hybrid DFT (HSE06) run on rhombohedral ordered In₀.₅Ga₀.₅N (R3̄m) finished: calculated smallest direct gap = 1.871 eV [expt.: In0.5Ga0.5N (alloy, wurtzite, P63mc): band gap = 1.75 eV (film, 295 K, optical absorption)]
GLLB-SC run on cubic antiperovskite K₃BrO finished: calculated smallest direct gap = 4.388 eV
HSE06@PBE run on alpha-magnesium antimonide, uniaxially strained by -0.5% along [112̄0] finished: calculated smallest direct gap = 1.764 eV
HSE06@PBE run on SnSiO4 (Cmmm), on the lattice of SnGeO4 finished: calculated smallest direct gap = 2.936 eV
HSE06@PBE run on hexagonal lanthana finished: calculated smallest direct gap = 5.817 eV [expt.: La2O3 (C-form, Ia-3): optical gap = 5.6 eV (film, onset of strong absorption, UV absorption edge)]
DFT-PBEsol run on trigonal Al₃AsSb₂ (P3m1), uniaxially strained by -3% along [0001] finished: calculated smallest direct gap = 0.419 eV
GW (G0W0 from PBE) run on cubic perovskite lithium barium fluoride finished: calculated smallest direct gap = 9.881 eV [expt.: optical gap = 10.08 eV (single crystal, VUV absorption edge)]
HSE03 run on delafossite copper scandium oxide (R3̄m) finished: calculated smallest direct gap = 3.417 eV [expt.: optical gap = 3.88 eV (3-layer polytype, powder, UV-vis absorption spectra)]
hybrid DFT (HSE06) run on wurtzite boron phosphide (P6₃mc), external pressure of 6 GPa finished: calculated smallest direct gap = 3.640 eV [expt.: BP (F-43m): smallest direct gap = 4.25 eV (film, photo- and electroreflectance)]
DFT-PBE run on trigonal ordered AlP₀.₅As₀.₅ (P3m1) finished: calculated smallest direct gap = 1.834 eV
GW (G0W0 from PBE) run on antiperovskite Na₃OCl, (001) biaxial strain, ε = +0.5% finished: calculated smallest direct gap = 4.115 eV
GW (G0W0 from LDA) run on α-lithium oxide, external pressure of 3 GPa finished: calculated smallest direct gap = 8.515 eV
r2SCAN+D4 run on alpha-lithium aluminum oxide, uniaxially strained by -3% along [0001] finished: calculated smallest direct gap = 7.590 eV
DFT (LDA) run on rock salt potassium iodide finished: calculated smallest direct gap = 3.869 eV [expt.: band gap = 6.34 eV]
PBE+D3 run on magnesite (magnesium carbonate), (0001) biaxial strain, ε = +1% finished: calculated smallest direct gap = 5.680 eV
DFT-PBEsol run on AgNO3 (R-3c), on the lattice of NaNO3 finished: calculated smallest direct gap = 1.617 eV